At the HSE12s level, Zr2Cu3AgSi4 in C222 shows a calculated band gap of 0.0 eV.

At the BEEF-vdW level, rhombohedral Cd1 Hg3 Se2 Te2 in R3m, rhombohedral shows a calculated band gap of 0.0 eV.

At the HSE06 hybrid DFT level, tetragonal Pb2 Sb4 Si1 Sn1 in I-4, tetragonal (at p = 1.5 GPa) shows a calculated band gap of 0.0 eV.

According to DFT (PBEsol), Mg2NiGa3 in R-3m has a calculated band gap of 0.0 eV.

According to rev-vdW-DF2, monoclinic As4 Bi1 Sb3 Te4 in Cm, monoclinic has a calculated band gap of 0.0 eV.

At the AM05 level, tetragonal Sb4 W5 in I4/m, tetragonal shows a calculated band gap of 0.0 eV.

At the HSE06 hybrid DFT level, tetragonal Ir1 Ti1 in P4/mmm, tetragonal (uniaxially strained by -0.8% along [110]) shows a calculated band gap of 0.0 eV. In the lab, unstrained Ir1 Ti1 (phase not stated) shows a band gap of 0 eV (a metal, no gap).

At the r²SCAN+D3(BJ)-ATM level, monoclinic Ag2 Cu1 Rb1 Se2 in C2/m, monoclinic shows a calculated band gap of 1.7 eV.

According to DFT (PBEsol), tetragonal Ag1 Ba1 Hf1 Na1 S4 in P-42c, tetragonal has a calculated band gap of 1.5 eV.

At the HSE06 hybrid DFT level, kesterite copper zinc germanium sulfide shows a calculated band gap of 1.9 eV. Experimentally, Cu2ZnGeS4 (I-4) has a band gap of 2.07 eV (300 K, optical transmission).

According to HSE03, trigonal Al2 In1 N4 Sc1 in P3m1, trigonal has a calculated band gap of 2.5 eV.

At the HSE06+D3 level, triclinic C₄H₆Cl₁₀Ge₄ in P-1, triclinic shows a calculated band gap of 5.3 eV.